BaCuSO in Pmmm, under uniaxial strain of +0.75% in the [001] direction
functional: HSE06
calculated band gap: 0.0 eV

Ir₄HgGa₃ in P4/mmm
functional: PET-MAD-S 1.6 (machine-learned potential)
shear modulus (Hill average): 63.37 GPa
Young's modulus (Hill average): 172.2 GPa
elastic constant C11: 287.1 GPa
elastic constant C12: 152.9 GPa
elastic constant C13: 174.4 GPa
elastic constant C33: 254.2 GPa

RhPdNi₂Ge₂ in P4mm
functional: MACE-MPA-0 (machine-learned potential)
volume: 14 Å³ per atom

WNbPt₂ in Cmmm
functional: r²SCAN
volume: 16 Å³ per atom

cubic K₂TeBr₆ in Fm3̄m, -3% strain along [001], no Poisson relaxation
functional: DD-PBE0
calculated band gap: 3.2 eV
measured: unstrained K2TeBr6 (P21/c): optical gap 2.17 eV (optical)

Li in Fm3̄m
functional: PBEsol
density: 0.575 g/cm³
mean distance to the nearest neighbour: 3.049 Å
lattice constant a: 4.312 Å
shortest distance from Li to another atom: 3.049 Å
measured: density 0.5445 g/cm³ (ccp, 78 K), a = 4.4 Å (fcc, 78 K, cold worked)

Sr₂GePtO₆ in Fm3̄m
functional: PBEsol
reflectance at 589 nm: 18.34 %
refractive index at 589 nm: 2.455
extinction coefficient at 589 nm: 0.300
refractive index at 193 nm: 1.873
extinction coefficient at 193 nm: 0.671

TaNb₂CN₂ in P3̄m1
functional: LDA (VWN)
density of states within about 0.2 eV of the Fermi level: 0.437 states/eV per atom

BaZrO₃ in I4/mcm
functional: PET-MAD-S 1.6 (machine-learned potential)
volume: 15 Å³ per atom
measured: BaZrO3 (Pm-3m): volume 14.73 Å³/atom (diffraction)

Ta₄Mo₃ in I4/mmm, under uniaxial strain of -2% in the [100] direction
functional: revTPSS
volume: 17 Å³ per atom

LiTaS₃ in Pnma, +3% biaxial strain in (010), no Poisson relaxation
functional: CAM-B3LYP
calculated smallest direct gap: 4.603 eV

PuAl3 in Pm-3m
functional: r²SCAN
volume: 19 Å³ per atom

ordered Mg₀.₆₂₅Zn₀.₃₇₅S in Pm
functional: HSE06
mean distance from the Mg site to its 4 nearest neighbours: 2.438 Å

ordered Cu₂HgSi₀.₅Ge₀.₅S₂Se₂ in P1, pressurized to 8 GPa
functional: N12-SX
calculated smallest direct gap: 1.290 eV

HfMn4Zn in F-43m
functional: PET-OMat-S (machine-learned potential)
remark: without LO-TO splitting
top optical phonon: 321 cm⁻¹

TiRhPtCu in Pmmm, at 6 GPa
functional: PET-OMat-S (machine-learned potential)
volume: 14 Å³ per atom

ordered Mg₃Ga₀.₅Al₀.₅ in P4/mmm
functional: SevenNet-l3i5 (machine-learned potential)
volume: 21 Å³ per atom

Pb₇SnSe₈ in Fm3̄m, (001) plane strained biaxially by -0.5%
functional: HSE06
calculated band gap: 0.3 eV

Fe₂Ni in P3̄m1
functional: EAM (force field)
volume: 12 Å³ per atom

C14H12N2O4 in P-1, at 3 GPa
functional: TASK
remark: doubtful
mean electron mass: 5.02 electron masses

Nb₂Os₃Sn₂ in R3m, under uniaxial strain of -3% in the [0001] direction
functional: r²SCAN
median energy of the optical transitions: 2.885 eV
energy relative to the unstrained cell: 15.32 meV/atom
uniaxial stress, positive in tension: -9.281 GPa

K₃BiAs₆Se₁₂ in P3̄, under uniaxial strain of +1% in the [11̄00] direction
functional: r²SCAN
volume: 30 Å³ per atom

Nb₇Ir in R3̄m
functional: PBEsol
density of states within about 0.4 eV of the Fermi level: 0.810 states/eV per atom
shear modulus (Hill average): 75.84 GPa
Young's modulus (Hill average): 202.7 GPa
elastic constant C11: 303.9 GPa
elastic constant C12: 152.8 GPa
elastic constant C13: 161.8 GPa

TiTaMoIr in F4̄3m
functional: SCAN
remark: doubtful: it includes the strain energy of another functional's geometry
energy of formation: -0.7 eV per atom